Compound, Symmetry, System, Theory, Remark, Formation energy [eV/atom], experiment
orthorhombic perovskite ScTbO₃, -, -, vdW-DF3-opt2, -, -3.79, -
mixed-valence perovskite AuCsI₃, -, -, rev-vdW-DF2, -, -0.73, -
IrS₂, Pnma, -, r2SCANh, -, -0.57, formation enthalpy = -33 kcal/mol (298 K)
demicheleite-(Br) (BiSBr), -, -, MS2, -, -0.56, "formation enthalpy = -168 kJ/mol (give or take 0.02, at 298 K, from decomposition pressures)"
H₄B₂O₄, P2₁/c, -, "PET-MAD (a learned potential that was trained on r2SCAN), at its own relaxed structure and not DFT's", -, -1.43, "H4B2O4 (phase not stated): formation enthalpy = -335.6 kcal/mol (single crystal, 298 K, reaction calorimetry)"
ZnCs₂Ge₃Te₈, P2₁2₁2₁, -, revTPSS, -, -0.42, -
InTlP₂Se₆, P1̄, -, AM05, it relaxed far from the starting structure, -0.29, -
zinc-blende HgSe, F-43m, on the r2SCAN+rVV10 structure, RPA, -, -0.23, "formation enthalpy = -46 kJ/mol (298 K, thermochemical tables)"
K₄GeP₄S₁₂, C2/c, -, vdW-DF3-opt2, -, -0.70, -
PbVO3Cl, Pnma, -, HSEsol, -, -1.97, -
yttrium iron garnet (Fe₅Y₃O₁₂), -, -, r2SCAN+D4, -, -2.59, "formation enthalpy = -4980 kJ/mol (cubic garnet, powder, 298 K, oxide melt drop solution calorimetry)"
hexagonal Ni₂P, -, -, vdW-DF2, -, -0.23, formation enthalpy = -44 kcal/mol (298 K)
orthorhombic VInO₄, -, -, PBE0, -, -2.15, -
Na₆Si₃OS₈, P2₁/c, -, PBE+D3, -, -1.25, -
natalyite (VNaSi₂O₆), -, -, vdW-DF2, -, -2.76, -
NiBaF₄, Cmc2₁, -, r2SCANh, -, -3.40, -
GdLiF₄, I4₁/a, -, vdW-DF3-opt2, -, -3.87, -
Al₂SrO₄, P2₁, -, rVV10, -, -3.25, "formation enthalpy = -2340.5 kJ/mol, or -3.4654 eV/atom (298 K)"
chalcopyrite LiGaTe2, I-42d, -, r2SCAN0, -, -0.83, -
Li₂B₄O₇, I4₁cd, -, rev-vdW-DF2, -, -2.54, "formation enthalpy = -2.703 eV/atom (298.15 K, National Bureau of Standards selected thermochemical value)"
BiSeI, Pnma, -, PBEsol, -, -0.41, "formation enthalpy = -102.7 kJ/mol (powder, 298 K, EMF of concentration cells)"
CaAlSiN3, Cc, -, r2SCAN, -, -1.52, -
ottemannite Sn₂S₃, Pnma, -, PBE+D3, -, -0.48, "formation enthalpy = -0.527 eV per atom (at 298 K, by Knudsen effusion)"
BaPd(IO3)4, P1, -, revPBE+D3, -, -0.64, -
AlPd₂, Pnma, -, RPBE, -, -0.80, -
Zn₃As₂, P4₂/nmc, -, PBEsol, -, -0.10, "formation enthalpy = -136 kJ/mol, or -0.282 eV/atom"
σ-Ta2Al, P42/mnm, -, PBE+D3, -, -0.26, "formation enthalpy = -34.2 kJ/mol (298 K, Knudsen effusion mass spectrometry)"
CsCl-type MgLa, -, -, AM05, -, -0.10, formation enthalpy = -5.7 kcal/mol (298 K)
delafossite FeCuO₂, R3̄m, -, vdW-DF2, -, -1.21, "formation enthalpy = -127.3 kcal/mol (single crystal, 298 K)"
mixed-valence perovskite AuCsCl₃, -, -, r2SCAN+D4, -, -1.30, -
α-ZrSi, Pnma, -, HSE06, -, -1.04, "formation enthalpy = -37 kcal/mol (FeB type, 298 K)"
1T-TiSe2, P-3m1, -, revTPSS, -, -1.18, -